Simulation summary

Crystal	Space group	Case	Functional	Remark	Result	lab value
tungsten chromium nitride W2CrN3	#1	-	PBE	-	atomic volume 9.8 A^3/atom	-
gallium arsenide GaAs	-	(110) surface plane, film thickness 16.0 Å	HSE06@PBE	-	calculated smallest direct gap 1.554 eV	bulk GaAs (F-43m): band gap = 1.42 eV (300 K)
ordered NaZn0.5Hg0.5H3	#225	-	PET-MAD-S 1.6 (machine-learned potential)	doubtful: the cell and its end members may not have kept one structure	enthalpy of mixing ΔH_mix from the Pm-3m end members NaZnH3 and NaHgH3 5.823 meV/atom	-
InGaBP3	#156	-	HSEsol	-	calculated smallest direct gap 0.898 eV	-
In2AlP2As	P3m1	(11-20) surface, 6.2 Å film	RPBE	doubtful: it includes the strain energy of another functional's geometry	surface energy per unit area 0.52 J/m^2	-
hafnium vanadium selenide HfVSe4	#10	free-standing 2D crystal, number of layers: 2	PBE+D3(BJ)	-	average nearest-neighbor distance ⟨dNN⟩ 2.553 Å; thickness between the outermost atoms 9.237 Å; mean interlayer distance 5.984 Å	-
W2SSe3	C2/m	sheet, 2 layers	LDA	-	calculated smallest direct gap 1.464 eV	-
PbCdSSe(11-20) surface	#160	film thickness 8.5 Å	PBE	-	surface energy per unit area 0.25 J/m^2	-
BiCuSeO	P4/nmm	(100) surface, 4.0 Å film	PBE	-	E_vac − E_VBM 3.92 eV	-
magnesium cadmium zinc telluride MgCdZnTe3	#156	-	r2SCAN	-	cell parameter a 4.500 Å; cell length c 11.11 Å	-
lanthanum lutetium oxide LaLuO3	#11	(010) surface plane, film thickness 3.8 Å	PBE	-	E_vac − E_VBM 4.72 eV	-
CoPtNi	P3m1	-	EAM (force field)	-	c44 53.79 GPa	-
tin lead selenide SnPbSe2	#123	-	MACE-MPA-0 (machine-learned potential)	-	largest normal-mode wavenumber at the simulation cell's Brillouin-zone center 90.70 cm^-1	-
nickel titanium chloride NiTiCl6	#146	free-standing 2D crystal, number of layers: 2	PBE+D3(BJ)	doubtful	directionally averaged hole effective mass (harmonic mean) 3.930 mₑ	-
NiSi2	Fm-3m	-	PET-MAD-S 1.6 (machine-learned potential)	-	atomic volume 12.9 A^3/atom	volume = 13.17 Å³/atom (diffraction)
InAlNSb(11-20) surface	#160	film thickness 7.9 Å	PW91	doubtful: it includes the strain energy of another functional's geometry	surface energy per unit area 0.26 J/m^2	-
α-HgI2	P42/nmc	sheet, 1 layer	LDA	-	electron affinity 4.51 eV	-
ordered AlTa0.5Nb0.5O4	#8	-	PBEsol	-	Ta–neighbour distance averaged over the 6 closest atoms 2.006 Å; Nb–neighbour distance averaged over the 6 closest atoms 2.011 Å	-
iridium platinum nickel silicide IrPtNi2Si4	#6	Pd_Ni defect (site 2 of 2), ε_biaxial = -1%, strain plane (100) in the ordered-cell basis, Pd doping level 25%	SCAN	-	DOS near EF (about ±0.4 eV) 0.250 states/eV per atom	-
titanium cobalt silicide TiCoSi	#189	(10-10) surface plane, film thickness 10.3 Å	PBEsol	-	average nearest-neighbor distance ⟨dNN⟩ 2.386 Å; film thickness t from the outermost nuclear positions 9.221 Å; minimum nearest-neighbour distance 2.271 Å	-
aluminum nitride AlN	-	(11-20) surface plane, film thickness 11.0 Å	PBE	-	surface energy per unit area 2.21 J/m^2	-
B2 NiAl(110) surface	-	film thickness 10.0 Å	LDA	-	vacuum work function 4.96 eV	work function = 4.81 eV (CsCl structure (B2), (110) face, photoemission low-energy cutoff)
ordered Sn0.5Si0.5O2(110) surface	#20	film thickness 5.1 Å	PBEsol	-	electron affinity 5.59 eV	-
β-MgCl2	-	free-standing 2D crystal, number of layers: 4	LDA	-	electron affinity 2.90 eV	-
ordered Ba2GeSe2Te0.5S1.5	#6	-	r2SCAN	-	atomic volume 31.2 A^3/atom	-
ordered Sn0.0625Ge0.0625Si0.875	#111	neutral Ge_Si defect (site 4 of 5), 32-atom cell, chemical potentials of the pure elements	r2SCAN	doubtful: it includes the strain energy of another functional's geometry	E_f 0.01 eV	-
Ni4CuAuIn6 intermetallic	#71	-	LDA	doubtful: it includes the strain energy of another functional's geometry	enthalpy of formation -0.15 eV per atom	-
WSi3C4	P3m1	(11-20) surface, 7.8 Å film	WC	-	DOS near EF (about ±0.2 eV) 0.269 states/eV per atom	-
aluminum antimonide AlSb	#119	(100) surface plane, film thickness 5.4 Å	PBEsol	-	surface energy per unit area 0.37 J/m^2	-
Heusler LiAg2In	Fm-3m	-	PBE	-	cell parameter a 6.636 Å	a = 6.57 Å (290 K, X-ray powder diffraction)
InGaSe2	Cm	-	MACE-MPA-0+D3(BJ) (machine-learned potential)	-	atomic volume 27.3 A^3/atom	-
ordered GaTe0.25Se0.75	#10	free-standing 2D crystal, number of layers: 2	PET-OMAD-S+D3(BJ) (machine-learned potential)	-	cleavage energy Ecl 0.46 J/m^2	-